Simulation summary

Within DFT (PBE), YO (yttrium oxide) [#216] ((110) in-plane biaxial strain of -2%) is found to have a volume of 18 A^3/atom.
OSrTeZn [#63] was studied in DFT (PBE), where its volume equals 26 A^3/atom.
Within DFT (PBE), ZrMoN2 [P-3m1] is found to have a volume of 11 A^3/atom.
Within AM05, ZnI2O6 [P21] (+0.75% biaxial strain in the (001) plane) (remark: doubtful: it relaxed to a cell whose proportions differ from the given one's by over 8%) is found to have a volume of 14 A^3/atom.
zincblende MnN was studied in DFT (PBEsol), where its volume equals 9 A^3/atom.
C3Si [#156] was studied in PET-OMat-S (machine-learned potential), where its volume equals 8 A^3/atom.
HfO8SiSnZr [#47] was studied in SevenNet-0 (machine-learned potential), where its volume equals 12 A^3/atom.
InN3P2 [#191] was studied in rev-vdW-DF2, where its volume equals 13 A^3/atom.
fcc Cu was studied in DFT (PBE), where its volume equals 12 A^3/atom. In experiments on it, the volume is 11.83 Å³/atom (diffraction).
SnSb (tin antimonide) [#53] was studied in DFT (PBE), where its volume equals 30 A^3/atom. As measured, SnSb (Fm-3m) has a volume of 28.79 Å³/atom (diffraction).
Within DFT (PBEsol), TaFeAl10 intermetallic [#149] is found to have a volume of 15 A^3/atom.
Within PET-OMAD-S (machine-learned potential), AgSn [Pm-3m] is found to have a volume of 21 A^3/atom.